Ag(C3H4N2)2(BF4) (P-1): calculated and measured properties

### Volume
| source | value | notes |
|---|---|---|
| r2SCAN+rVV10 | 10.12 Å³/atom | calculated |
| r2SCAN+D4 | 10.37 Å³/atom | calculated |
| lab | 11.35 Å³/atom | 293 K, diffraction |